Calculated properties

Formula, Space group, Case, Method, Result, experiment
GeSb2SeTe3, -, two-dimensional (2D) nanosheet, DFT (PBEsol), unit cell dimension a 4.139 Å; average distance from each atom to its closest neighbor 2.919 Å; separation of the outermost nuclei along the surface normal 10.64 Å; shortest Te–X distance (X in the first shell) 2.786 Å; longest Te bond length in the first coordination shell 3.184 Å, -
ordered Ba0.5Ca0.5HfO3, Pm, -, DFT (PBEsol), volume 14.1 Å3/atom, -
NiO (nickel oxide), P4/nmm, -, DFT-LDA, computed band-gap energy 0.00 eV, "NiO (rocksalt (cubic), Fm-3m): band gap 4.0 eV"
CaZn2Cu3, Cmmm, under uniaxial strain of +3% in the [100] direction, r2SCAN meta-GGA, volume 15.9 Å3/atom, -
Ca6MgTl, R-3m, "biaxial ε∥ = -1.5%, (0001) plane", SevenNet-l3i5 (machine-learned potential), ΔE vs. the undeformed cell 1.985 meV atom⁻¹; mean in-plane stress σ∥ (positive = tensile) -0.609 GPa, -
ordered In0.75Al0.25P0.5As0.5, Pmm2, -, GW (G0W0@PBE), computed min. direct gap 0.850 eV, -
Pb3ZrNb2O9, P4mm, under uniaxial strain of +0.8% in the [001] direction, DFT (PBEsol), mean transverse strain ε_trans -0.215 %, -
Ru2Cu5Al5, R3, -, DFT (PBEsol), electronic density of states near the Fermi level (within about 0.4 eV) 0.445 states/eV per atom, -
ordered GaSe0.625S0.375, Cm, "biaxial ε∥ = -2.4%, (100) plane", SevenNet-l3i5+D3(BJ) (machine-learned potential), ΔE vs. the undeformed cell 11.27 meV atom⁻¹; mean in-plane stress σ∥ (positive = tensile) -3.360 GPa, -
Sr2AlTaO6 (strontium aluminum tantalate), P4/mmm, "biaxial ε∥ = +1.5%, (110) plane", rev-vdW-DF2, conduction-band effective mass 0.43 m_0, -
BaCr3O7, Pmmn, -, PBE+U, unit cell dimension a 5.395 Å; lattice constant b 10.69 Å; lattice parameter c 5.792 Å, -
ordered Ga0.5Al1.5O3, Pm, -, SevenNet-l3i5 (machine-learned potential), volume 14.2 Å3/atom, -
LiNbO2S, Cc, "biaxial ε∥ = +2.25%, (001) plane", DFT (PBEsol), volume 13.5 Å3/atom, -
HfSn3O8, Cmmm, "biaxial ε∥ = -1%, (001) plane", DFT (PBE), unit cell dimension a 6.768 Å; lattice constant b 6.788 Å; lattice parameter c 6.529 Å; density 7.337 g/cm^3; average distance from each atom to its closest neighbor 2.073 Å; shortest Sn–X distance (X in the first shell) 2.072 Å, -
anatase-type zirconia, -, under uniaxial strain of +3% in the [001] direction, r2SCAN meta-GGA, computed min. direct gap 4.806 eV, "unstrained ZrO2 (monoclinic, P21/c): smallest direct gap 5.3 eV (electron energy loss spectroscopy)"
VP2O7, P21, +2.4% biaxial strain in the (100) plane, DFT (PBE), volume 13.6 Å3/atom, unstrained VP2O7 (P21): volume 12.38 Å³/atom (diffraction)